Calculated properties

LDA (VWN) predicts that Ti2ReIr2CoAl2 (P-4m2) has a calculated band gap of 0.00 eV.
PBE0 predicts that Sr4PBiSe (I4mm) has a calculated band gap of 1.32 eV.
hybrid DFT (HSE06) gives trigonal HfSnS3Te (P3m1) a calculated band gap of 0.00 eV.
vdW-DF-C09 gives InAu2Al2P5 (C2221) a calculated band gap of 0.00 eV.
rev-vdW-DF2 gives monoclinic Ga2STe2 (C2/m) (+1.2% shear strain between [001] and [010]) a calculated band gap of 0.73 eV.
DFT (LDA) predicts that triclinic C6H22Br4N2Sn (P-1) (at 1 GPa) has a calculated band gap of 3.93 eV.
B3PW91 predicts that trigonal ZrSn2SSe5 (P3m1) has a calculated band gap of 1.66 eV.
vdW-DF-cx gives orthorhombic ZrTi2S (Cmcm) a calculated band gap of 0.00 eV.
DFT (PBEsol) gives tetragonal MgPbSe2 (I-42d) a calculated band gap of 0.97 eV.
DFT (LDA) gives RbPbP (P63mc) a calculated band gap of 0.48 eV.
r²SCAN+rVV10 predicts that trigonal GeTi4S7Se3 (P3m1) has a calculated band gap of 0.00 eV.
MS0 predicts that rhombohedral PbSrSbBr (R3m) has a calculated band gap of 1.16 eV.
DFT (PBEsol) predicts that monoclinic Li2CuSbS4 (Pc) (+1% biaxial strain in the (001) plane) has a calculated band gap of 0.90 eV.
rev-vdW-DF2 predicts that trigonal Bi2Te3 (P-3m1) (-2% biaxial strain in the (0001) plane) has a calculated band gap of 0.67 eV. When unstrained Bi2Te3 (rhombohedral tetradymite, R-3m) is measured, the band gap is 0.17 eV.
HSE06+D3 predicts that O1-NiO2 (P-3m1) (+0.8% uniaxial strain along [1-100]) (remark: doubtful: the k-points may have missed a band edge, or a crossing of bands) has a calculated band gap of 2.60 eV.
vdW-DF-cx gives rhombohedral MnIr2In4 (R-3m) (remark: not the ground state) a calculated band gap of 0.00 eV.
DFT (LDA) gives velikite (Cu2HgSnS4) a calculated band gap of 0.00 eV. Measurements on it find a band gap of 0.83 eV (powder, UV/Vis/NIR diffuse reflectance).
HSE06+D3 gives monoclinic CBr3F3Ge (C2/m) (on the lattice of CCl3F3Ge) a calculated band gap of 4.74 eV.
HSE12 predicts that rock-salt HgSe (Fm-3m) (started as rocksalt) has a calculated band gap of 0.00 eV. When HgSe (F-43m) is measured, the band gap is 0.0 eV (zero-gap material).
DFT (r2SCAN) predicts that YMn3Ga9 (C2/m) (on the lattice of YMn3Al9) has a calculated band gap of 0.00 eV.
hybrid DFT (HSE06) predicts that monoclinic Zn3Sn3Se5Te (C2/m) has a calculated band gap of 0.00 eV.
hybrid DFT (HSE06) gives TmZnAl (P63/mmc) a calculated band gap of 0.00 eV.
DFT (r2SCAN) predicts that triclinic SnGe2C3Si2 (P1) (-2.4% biaxial strain in the (001) plane) has a calculated band gap of 0.18 eV.
GLLB-SC predicts that Ba2AgLiTe2F2 (P-4m2) (+2.25% shear strain between [001] and [100]) has a calculated band gap of 3.50 eV.
hybrid DFT (HSE06) predicts that rhombohedral ordered Rb1.5KLi0.5Sb (R-3m) has a calculated band gap of 1.15 eV.
hybrid DFT (HSE06) predicts that rhombohedral C13P2 (R-3m) has a calculated band gap of 2.60 eV.
DFT (PBEsol) predicts that orthorhombic Cr4FeIr4 (Imm2) has a calculated band gap of 0.00 eV.
r²SCAN+D3(BJ) gives orthorhombic ordered Ga0.2Al0.8Sb0.2As0.8 (Imm2) a calculated band gap of 1.18 eV.
hybrid DFT (HSE06) predicts that tetragonal ordered Cs0.25K0.25Na0.5MgP (I4mm) has a calculated band gap of 1.92 eV.
DFT (LDA) gives tetragonal CSn4 (I4_1/amd) a calculated band gap of 0.00 eV.
HSEsol predicts that TlRbLi2TeSe (Pm) has a calculated band gap of 1.94 eV.
HSE12s predicts that A7 P (R-3m) (-2% biaxial strain in the (0001) plane) has a calculated band gap of 0.00 eV. In the lab, unstrained P (A17, Cmce) shows a band gap of 0.3 eV.